AgInTe2 (space group R3m) by r2SCAN+SOC => volume 34.3 Å³/atom; vs observed: AgInTe2 (I-42d): volume 33.02 Å³/atom (diffraction)
ordered Mg₀.₅Zn₀.₅SnO₃ (space group Imm2) by GGA-PBEsol => transverse speed of sound in a polycrystal 2.470 km/s, elastic Debye temperature 323.9 K
BaMoBiO6 (space group P312) by r²SCAN => density of states within about 0.2 eV of the Fermi level 0.287 states/eV per atom
strontium rhenium fluoride (SrReF₆) (space group R-3) by r2SCAN+rVV10 => net moment 0.38 μB/atom
In2GaTe2Se (space group P-3m1) by SevenNet-0 (machine-learned potential) => lowest optical phonon at the zone centre (negative if imaginary) -45.79 cm⁻¹
intermetallic Pt₂CdAl (space group P4/mmm), in the Pt₂CdZn lattice by r²SCAN => density of states within about 0.2 eV of the Fermi level 0.328 states/eV per atom, mean Fermi velocity 6.931 10⁵ m/s, Drude plasma energy (mean over directions) 6.633 eV, Drude plasma energy (in the basal plane) 6.132 eV, Drude plasma energy (along c) 7.536 eV, resistivity times mean free path, ρλ (mean over directions) 12.95 10⁻¹⁶ Ω m²
InGaTeS5 (space group P1) by HSE => calculated smallest direct gap 3.071 eV
intermetallic Zr₂ZnGa₃ (space group R-3m) by GGA-PBEsol => volume 16.5 Å³/atom
Se₈Sn₃Te (space group R-3m), shear strain of +1.5% between the [11-20] and [0001] directions by r2SCAN+D3(BJ) => mean distance to the nearest neighbour 2.723 Å, shortest distance from Sn to its first shell of neighbours 2.714 Å, longest distance from Sn to its first shell of neighbours 2.720 Å
LaYV2O8 (space group I-4m2), at 12 GPa by WC => volume 13.0 Å³/atom
thallium zirconium fluoride (Tl₂ZrF₆) (space group P-3m1), biaxial ε_∥ = +1%, (0001) plane by SevenNet-l3i5 (machine-learned potential) => volume 19.5 Å³/atom
intermetallic VNi₆Bi (space group P4/mmm), biaxial ε_∥ = -3%, (001) plane by rSCAN => density of states within about 0.2 eV of the Fermi level 0.716 states/eV per atom
RbCuC2 (space group P4/mmm) by LDA => lowest optical phonon at the zone centre (negative if imaginary) 38.70 cm⁻¹
BaMg2P2 (space group P-3m1) by r²SCAN => lowest optical phonon at the zone centre (negative if imaginary) 105.5 cm⁻¹, mean lattice thermal conductivity at 300 K 6.902 W/(m K), lattice thermal conductivity across the c axis at 300 K 7.539 W/(m K), mean lattice thermal conductivity at 300 K with a single isotope of each element 7.018 W/(m K)
Pb6S5Se (space group C2/m) by GGA-PBEsol => calculated band gap 0.18 eV
CsHO (space group Cmc2₁), biaxial ε_∥ = +1.5%, (001) plane by DD-r2SCANH => calculated band gap 7.40 eV